Calculated properties

| crystal | symmetry | case | theory | result | experiment |
|---|---|---|---|---|---|
| scheelite-type ScVO4 | I41/a | - | r2SCAN, harmonic | lowest optical phonon at Γ (negative if imaginary) by r2SCAN 185 cm⁻¹; highest phonon at Γ without the LO shift by r2SCAN 839 cm⁻¹; lowest phonon among the waves that double the cell (negative if imaginary) by r2SCAN 89 cm⁻¹; most imaginary phonon (negative, or 0 if there is none) by r2SCAN 0 cm⁻¹; top of the phonon spectrum by r2SCAN 915 cm⁻¹; mean phonon frequency by r2SCAN 402 cm⁻¹ | highest zone-centre phonon = 826.1 cm⁻¹ (powder, Raman) |
| CuLi$_{3}$O$_{2}$ | R$\bar{3}$m | - | r2SCAN, harmonic | lowest optical phonon at Γ (negative if imaginary) by r2SCAN 215 cm⁻¹; highest phonon at Γ without the LO shift by r2SCAN 644 cm⁻¹; lowest phonon among the waves that double the cell (negative if imaginary) by r2SCAN -114 cm⁻¹; most imaginary phonon (negative, or 0 if there is none) by r2SCAN -114 cm⁻¹; top of the phonon spectrum by r2SCAN 709 cm⁻¹ | - |
| Sn$_{3}$SrBa$_{3}$Si | Amm2 | - | r2SCAN, harmonic | lowest optical phonon at Γ (negative if imaginary) by r2SCAN 64 cm⁻¹; highest phonon at Γ without the LO shift by r2SCAN 251 cm⁻¹; lowest phonon among the waves that double the cell (negative if imaginary) by r2SCAN 31 cm⁻¹; most imaginary phonon (negative, or 0 if there is none) by r2SCAN 0 cm⁻¹; top of the phonon spectrum by r2SCAN 252 cm⁻¹; mean phonon frequency by r2SCAN 100 cm⁻¹ | - |
| VNaO$_{3}$ | R$\bar{3}$ | - | r2SCAN, harmonic | lowest optical phonon at Γ (negative if imaginary) by r2SCAN 179 cm⁻¹; highest phonon at Γ without the LO shift by r2SCAN 850 cm⁻¹; lowest phonon among the waves that double the cell (negative if imaginary) by r2SCAN 73 cm⁻¹; most imaginary phonon (negative, or 0 if there is none) by r2SCAN -67 cm⁻¹; top of the phonon spectrum by r2SCAN 884 cm⁻¹ | - |
| VBaO$_{3}$F | Pnma | - | r2SCAN, harmonic | lowest optical phonon at Γ (negative if imaginary) by r2SCAN 42 cm⁻¹; highest phonon at Γ without the LO shift by r2SCAN 995 cm⁻¹; lowest phonon among the waves that double the cell (negative if imaginary) by r2SCAN 27 cm⁻¹; most imaginary phonon (negative, or 0 if there is none) by r2SCAN 0 cm⁻¹; top of the phonon spectrum by r2SCAN 1006 cm⁻¹; mean phonon frequency by r2SCAN 332 cm⁻¹ | - |
| RuTaSb | F$\bar{4}$3m | element: Sb | r2SCAN, harmonic | lowest optical phonon at Γ (negative if imaginary) by r2SCAN 162 cm⁻¹; highest phonon at Γ without the LO shift by r2SCAN 233 cm⁻¹; lowest phonon among the waves that double the cell (negative if imaginary) by r2SCAN 104 cm⁻¹; most imaginary phonon (negative, or 0 if there is none) by r2SCAN 0 cm⁻¹; top of the phonon spectrum by r2SCAN 292 cm⁻¹; mean phonon frequency by r2SCAN 170 cm⁻¹ | - |
| Ti$_{5}$ON$_{4}$ | R$\bar{3}$m | - | r2SCAN, harmonic | lowest optical phonon at Γ (negative if imaginary) by r2SCAN 129 cm⁻¹; highest phonon at Γ without the LO shift by r2SCAN 594 cm⁻¹; lowest phonon among the waves that double the cell (negative if imaginary) by r2SCAN 42 cm⁻¹; most imaginary phonon (negative, or 0 if there is none) by r2SCAN 0 cm⁻¹; top of the phonon spectrum by r2SCAN 606 cm⁻¹; mean phonon frequency by r2SCAN 370 cm⁻¹ | - |
| ThB$_{2}$C | Pmma | - | r2SCAN, harmonic | lowest optical phonon at Γ (negative if imaginary) by r2SCAN 104 cm⁻¹; highest phonon at Γ without the LO shift by r2SCAN 1285 cm⁻¹; lowest phonon among the waves that double the cell (negative if imaginary) by r2SCAN 84 cm⁻¹; most imaginary phonon (negative, or 0 if there is none) by r2SCAN 0 cm⁻¹; top of the phonon spectrum by r2SCAN 1285 cm⁻¹; mean phonon frequency by r2SCAN 471 cm⁻¹ | - |
| SmNbO4 | C2/c | - | r2SCAN, harmonic | lowest optical phonon at Γ (negative if imaginary) by r2SCAN 117 cm⁻¹; highest phonon at Γ without the LO shift by r2SCAN 811 cm⁻¹; lowest phonon among the waves that double the cell (negative if imaginary) by r2SCAN 61 cm⁻¹; most imaginary phonon (negative, or 0 if there is none) by r2SCAN 0 cm⁻¹; top of the phonon spectrum by r2SCAN 840 cm⁻¹; mean phonon frequency by r2SCAN 357 cm⁻¹ | highest zone-centre phonon = 808.7 cm⁻¹ (polycrystal, Raman) |
| MgY$_{3}$N | Pm$\bar{3}$m | at: R | r2SCAN+rVV10, harmonic | lowest optical phonon at Γ (negative if imaginary) by r2SCAN 119 cm⁻¹; highest phonon at Γ without the LO shift by r2SCAN 336 cm⁻¹; lowest phonon among the waves that double the cell (negative if imaginary) by r2SCAN -23 cm⁻¹; most imaginary phonon (negative, or 0 if there is none) by r2SCAN -23 cm⁻¹; top of the phonon spectrum by r2SCAN 416 cm⁻¹; lowest phonon at R (negative if imaginary) by r2SCAN -23 cm⁻¹ | - |
| Cu$_{2}$Li$_{3}$SbO$_{6}$ | C2/m | - | harmonic phonons (r2SCAN, with PBEsol's Born charges) | lowest optical phonon at Γ (negative if imaginary) by r2SCAN 61 cm⁻¹; highest phonon at Γ without the LO shift by r2SCAN 666 cm⁻¹; lowest phonon among the waves that double the cell (negative if imaginary) by r2SCAN -29 cm⁻¹; most imaginary phonon (negative, or 0 if there is none) by r2SCAN -29 cm⁻¹; top of the phonon spectrum by r2SCAN 695 cm⁻¹ | - |
| Lu2InH2 | I4/mmm | element: In | r2SCAN, harmonic | lowest optical phonon at Γ (negative if imaginary) by r2SCAN 106 cm⁻¹; highest phonon at Γ without the LO shift by r2SCAN 1125 cm⁻¹; lowest phonon among the waves that double the cell (negative if imaginary) by r2SCAN 52 cm⁻¹; most imaginary phonon (negative, or 0 if there is none) by r2SCAN 0 cm⁻¹; top of the phonon spectrum by r2SCAN 1131 cm⁻¹; mean phonon frequency by r2SCAN 489 cm⁻¹ | - |
| TaZrLaO$_{6}$ | P321 | - | r2SCAN, harmonic | lowest optical phonon at Γ (negative if imaginary) by r2SCAN 57 cm⁻¹; highest phonon at Γ without the LO shift by r2SCAN 789 cm⁻¹; lowest phonon among the waves that double the cell (negative if imaginary) by r2SCAN 28 cm⁻¹; most imaginary phonon (negative, or 0 if there is none) by r2SCAN 0 cm⁻¹; top of the phonon spectrum by r2SCAN 796 cm⁻¹; mean phonon frequency by r2SCAN 340 cm⁻¹ | - |
| Ga$_{3}$Pt$_{4}$Dy$_{2}$ | Cmce | - | r2SCAN, harmonic | lowest optical phonon at Γ (negative if imaginary) by r2SCAN 44 cm⁻¹; highest phonon at Γ without the LO shift by r2SCAN 270 cm⁻¹; lowest phonon among the waves that double the cell (negative if imaginary) by r2SCAN 23 cm⁻¹; most imaginary phonon (negative, or 0 if there is none) by r2SCAN 0 cm⁻¹; top of the phonon spectrum by r2SCAN 270 cm⁻¹; mean phonon frequency by r2SCAN 121 cm⁻¹ | - |
| NaCl-type ThSe | - | at: X | r2SCAN, harmonic | lowest optical phonon at Γ (negative if imaginary) by r2SCAN 185 cm⁻¹; highest phonon at Γ without the LO shift by r2SCAN 185 cm⁻¹; lowest phonon among the waves that double the cell (negative if imaginary) by r2SCAN -38 cm⁻¹; most imaginary phonon (negative, or 0 if there is none) by r2SCAN -38 cm⁻¹; top of the phonon spectrum by r2SCAN 191 cm⁻¹; lowest phonon at X (negative if imaginary) by r2SCAN -38 cm⁻¹ | - |
| Be$_{3}$SrP$_{3}$ | Pm$\bar{3}$n | element: Sr | r2SCAN, harmonic | lowest optical phonon at Γ (negative if imaginary) by r2SCAN 60 cm⁻¹; highest phonon at Γ without the LO shift by r2SCAN 617 cm⁻¹; lowest phonon among the waves that double the cell (negative if imaginary) by r2SCAN 52 cm⁻¹; most imaginary phonon (negative, or 0 if there is none) by r2SCAN -91 cm⁻¹; top of the phonon spectrum by r2SCAN 617 cm⁻¹ | - |
| CuCsS | Cmcm | element: Cu | r2SCAN, harmonic | lowest optical phonon at Γ (negative if imaginary) by r2SCAN 32 cm⁻¹; highest phonon at Γ without the LO shift by r2SCAN 422 cm⁻¹; lowest phonon among the waves that double the cell (negative if imaginary) by r2SCAN 16 cm⁻¹; most imaginary phonon (negative, or 0 if there is none) by r2SCAN 0 cm⁻¹; top of the phonon spectrum by r2SCAN 433 cm⁻¹; mean phonon frequency by r2SCAN 137 cm⁻¹ | - |
| Sn$_{4}$YYb | Amm2 | - | r2SCAN, harmonic | lowest optical phonon at Γ (negative if imaginary) by r2SCAN 51 cm⁻¹; highest phonon at Γ without the LO shift by r2SCAN 173 cm⁻¹; lowest phonon among the waves that double the cell (negative if imaginary) by r2SCAN 35 cm⁻¹; most imaginary phonon (negative, or 0 if there is none) by r2SCAN 0 cm⁻¹; top of the phonon spectrum by r2SCAN 177 cm⁻¹; mean phonon frequency by r2SCAN 98 cm⁻¹ | - |
| Tc$_{3}$ReZr$_{2}$ | R$\bar{3}$m | - | r2SCAN, harmonic | lowest optical phonon at Γ (negative if imaginary) by r2SCAN 117 cm⁻¹; highest phonon at Γ without the LO shift by r2SCAN 294 cm⁻¹; lowest phonon among the waves that double the cell (negative if imaginary) by r2SCAN 67 cm⁻¹; most imaginary phonon (negative, or 0 if there is none) by r2SCAN 0 cm⁻¹; top of the phonon spectrum by r2SCAN 294 cm⁻¹; mean phonon frequency by r2SCAN 149 cm⁻¹ | - |
| Cr$_{3}$Sc$_{2}$O$_{12}$ | P2$_{1}$3 | - | r2SCAN, harmonic | lowest optical phonon at Γ (negative if imaginary) by r2SCAN 50 cm⁻¹; highest phonon at Γ without the LO shift by r2SCAN 1053 cm⁻¹; lowest phonon among the waves that double the cell (negative if imaginary) by r2SCAN 41 cm⁻¹; most imaginary phonon (negative, or 0 if there is none) by r2SCAN 0 cm⁻¹; top of the phonon spectrum by r2SCAN 1055 cm⁻¹; mean phonon frequency by r2SCAN 413 cm⁻¹ | - |
| tolovkite (IrSbS) | P213 | element: Sb | r2SCAN, harmonic | lowest optical phonon at Γ (negative if imaginary) by r2SCAN 110 cm⁻¹; highest phonon at Γ without the LO shift by r2SCAN 358 cm⁻¹; lowest phonon among the waves that double the cell (negative if imaginary) by r2SCAN 72 cm⁻¹; most imaginary phonon (negative, or 0 if there is none) by r2SCAN 0 cm⁻¹; top of the phonon spectrum by r2SCAN 359 cm⁻¹; mean phonon frequency by r2SCAN 212 cm⁻¹ | - |
| CoTaGe | F$\bar{4}$3m | element: Ge | r2SCAN, harmonic | lowest optical phonon at Γ (negative if imaginary) by r2SCAN 211 cm⁻¹; highest phonon at Γ without the LO shift by r2SCAN 284 cm⁻¹; lowest phonon among the waves that double the cell (negative if imaginary) by r2SCAN 120 cm⁻¹; most imaginary phonon (negative, or 0 if there is none) by r2SCAN 0 cm⁻¹; top of the phonon spectrum by r2SCAN 346 cm⁻¹; mean phonon frequency by r2SCAN 209 cm⁻¹ | - |
| PtLi$_{2}$H$_{2}$ | Immm | - | r2SCAN, harmonic | lowest optical phonon at Γ (negative if imaginary) by r2SCAN 286 cm⁻¹; highest phonon at Γ without the LO shift by r2SCAN 2117 cm⁻¹; lowest phonon among the waves that double the cell (negative if imaginary) by r2SCAN 47 cm⁻¹; most imaginary phonon (negative, or 0 if there is none) by r2SCAN 0 cm⁻¹; top of the phonon spectrum by r2SCAN 2117 cm⁻¹; mean phonon frequency by r2SCAN 574 cm⁻¹ | - |
| ThBeB$_{2}$O$_{6}$ | Pca2$_{1}$ | - | r2SCAN, harmonic | lowest optical phonon at Γ (negative if imaginary) by r2SCAN 54 cm⁻¹; highest phonon at Γ without the LO shift by r2SCAN 1179 cm⁻¹; lowest phonon among the waves that double the cell (negative if imaginary) by r2SCAN 32 cm⁻¹; most imaginary phonon (negative, or 0 if there is none) by r2SCAN 0 cm⁻¹; top of the phonon spectrum by r2SCAN 1203 cm⁻¹; mean phonon frequency by r2SCAN 587 cm⁻¹ | - |